monoclinic Ag-Cu-Al compound Ag2CuAl in C2/c, monoclinic / TPSS (remark: doubtful: it includes the strain energy of another functional's geometry) / enthalpy of formation -0.05 eV atom⁻¹
Cs5AgTe3 in P-62m / PBEsol / enthalpy of formation -0.81 eV atom⁻¹
rhombohedral indium aluminum oxide (In3AlO6) in R3, rhombohedral / r2SCAN (remark: doubtful: it includes the strain energy of another functional's geometry) / enthalpy of formation -2.19 eV atom⁻¹
monoclinic sodium silver copper fluoride (NaAgCuF4) in Pc, monoclinic / MS2 (remark: doubtful: it includes the strain energy of another functional's geometry) / enthalpy of formation -1.62 eV atom⁻¹
tetragonal Ti-Rh-Al compound Ti5RhAl10 in P4mm, tetragonal / PET-OMat-S (machine-learned potential) / enthalpy of formation -0.47 eV atom⁻¹
trigonal Ge2Si3C3Sn2 in P3m1, trigonal / rSCAN (remark: doubtful: it includes the strain energy of another functional's geometry) / enthalpy of formation 0.37 eV atom⁻¹
tetragonal Cd2SeTe in P-4m2, tetragonal / PBEsol / enthalpy of formation -0.46 eV atom⁻¹
rhombohedral Ca2N (calcium subnitride) in R-3m, rhombohedral / r2SCAN (remark: doubtful: it includes the strain energy of another functional's geometry) / enthalpy of formation -0.90 eV atom⁻¹
tetragonal MoSiC2 in P-4m2, tetragonal / PBEsol / enthalpy of formation 0.41 eV atom⁻¹
tetragonal cesium gold aluminum iodide (Cs2AuAlI6) in P4/mmm, tetragonal / PET-OMat-S (machine-learned potential) / enthalpy of formation -0.95 eV atom⁻¹
monoclinic Au-In-Sn compound Au9InSn2 in P2, monoclinic / PBE (remark: doubtful: it includes the strain energy of another functional's geometry) / enthalpy of formation -0.04 eV atom⁻¹
tetragonal cesium potassium chromium fluoride (CsKCr2F8) in P4/nmm, tetragonal / PBE+U / enthalpy of formation -3.10 eV atom⁻¹
TaMo3N4 in P2/m / PBE / enthalpy of formation -0.56 eV atom⁻¹
TiO in Fm-3m / PBEsol / enthalpy of formation -2.48 eV atom⁻¹; vs lab value: formation enthalpy -519.7 kJ/mol, or -2.693 eV/atom (cubic, 298 K)
monoclinic copper indium aluminum oxide (Cu4In3AlO8) in C2/m, monoclinic / PBEsol / enthalpy of formation -1.39 eV atom⁻¹
rhombohedral In2BAl2As5 in R3m, rhombohedral / PBEsol / enthalpy of formation -0.07 eV atom⁻¹
rhombohedral lead cadmium telluride (PbCdTe2) in R-3m, rhombohedral / LDA / enthalpy of formation -0.30 eV atom⁻¹
rhombohedral CdTiO3 (cadmium metatitanate) in R32, rhombohedral / PBEsol / enthalpy of formation -2.28 eV atom⁻¹; vs lab value: CdTiO3 (R-3): formation enthalpy -1231 kJ/mol (298 K, Barin's thermochemical tables)
L10 NiCu / SevenNet-l3i5 (machine-learned potential) / enthalpy of formation 0.03 eV atom⁻¹
rhombohedral Sn2WSiO8 in R3m, rhombohedral / r2SCAN+rVV10 (remark: doubtful: it includes the strain energy of another functional's geometry) / enthalpy of formation -1.91 eV atom⁻¹
Mg4GeSiO8 in P3m1 / LAK (remark: doubtful: it includes the strain energy of another functional's geometry) / enthalpy of formation -2.81 eV atom⁻¹
tetragonal lead tin hafnium oxide (Pb2SnHf3O9) in P4/mmm, tetragonal / PW91 (remark: doubtful: it includes the strain energy of another functional's geometry) / enthalpy of formation -2.59 eV atom⁻¹
trigonal Ti5HfCN5 in P3m1, trigonal / PBE (remark: doubtful: it includes the strain energy of another functional's geometry) / enthalpy of formation -1.58 eV atom⁻¹
orthorhombic YHfNO2 in Pmma, orthorhombic / MACE-MPA-0 (machine-learned potential) / enthalpy of formation -2.65 eV atom⁻¹